First-principles data

AlCoPtNi intermetallic (Pmmm, orthorhombic); r²SCAN; average DOS within approximately ±0.2 eV of the Fermi level: 0.473 states/eV per atom; average electron speed at the Fermi level: 3.736 10⁵ m/s; spin polarization near E$_{F}$: -52.24 %; largest atomic spin magnetic moment: 1.823 μB
cubic vanadium mononitride; LDA; volume: 8 Å³/atom; vs expt.: volume 8.79 Å³/atom (diffraction)
MoP (I41md), on the lattice of TaP; PBEsol (remark: without LO-TO splitting); highest phonon wavenumber at q = 0 (without LO–TO splitting): 397 cm-1; vs expt.: unstrained MoP (P-6m2): highest zone-centre phonon 409 cm⁻¹ (single crystal, Raman at room temperature)
ordered In$_{0.5}$Ga$_{0.5}$S (R3m, rhombohedral); LDA; calculated band gap E$_{g}$: 0.7 eV
Ge5SiN8 (Pm), +0.5% uniaxial strain along [010]; LDA (remark: doubtful); hole eff. mass (directional harmonic avg.): 1.579 m₀
smithsonite (zinc carbonate) (R$\bar{3}$c, rhombohedral), +2.25% biaxial strain in the (0001) plane; PBE; hole eff. mass (directional harmonic avg.): 1.687 m₀
CoPd intermetallic (P$\bar{6}$m2, hexagonal), +1.2% uniaxial strain along [11-20]; LDA; net spin moment: 1.1 μB per atom; vs expt.: unstrained CoPd (phase not stated): saturation moment per atom 1.16 μB
PtPdSi2 (Pmn21); r²SCAN; volume: 15 Å³/atom